First-principles data

Na<sub>2</sub>H<sub>6</sub>SnO<sub>6</sub>, free-standing 2D crystal
functional: PBEsol+D3(BJ)
EA: 1.99 eV

TaScSrBaO<sub>6</sub> (P4<sub>2</sub>/mmc)
functional: PW91
remark: doubtful
direction-averaged hole mass m<sub>h</sub> (harmonic mean): 1.270 mₑ

W<sub>3</sub>NbS<sub>8</sub> (Pmm2), +1.2% [001] uniaxial strain
functional: GFN1-xTB (tight binding)
atomic volume: 17.0 Å³/atom

A-type Y<sub>2</sub>O<sub>3</sub>, +2% (10-10) biaxial strain
functional: PBEsol
atomic volume: 13.5 Å³/atom
expt.: unstrained Y2O3 (Ia-3): volume 14.90 Å³/atom (295 K, diffraction)

cadmoselite (CdSe)
functional: SevenNet-0 (machine-learned potential)
bulk elastic modulus: 44 GPa
expt.: bulk modulus 53 GPa (wurtzite)

RuCoNi (I4mm)
functional: PBEsol
ħω_p,c: 5.119 eV
orientationally averaged ρλ figure of merit: 5.214 10⁻¹⁶ Ω m²
ρλ figure of merit for basal-plane transport: 4.498 10⁻¹⁶ Ω m²
product of resistivity and electron mean free path along the c direction: 7.648 10⁻¹⁶ Ω m²

W<sub>2</sub>InCuO<sub>8</sub> (P2), -1% [001] uniaxial strain
functional: PBE
atomic volume: 12.1 Å³/atom
expt.: unstrained W2InCuO8 (C2/c): volume 11.68 Å³/atom (diffraction)

zinc blende InAs, +2% [111] uniaxial strain
functional: PBE
theoretical energy band gap: 0.00 eV
expt.: unstrained InAs (sphalerite, F-43m): band gap 0.36 eV (at Γ)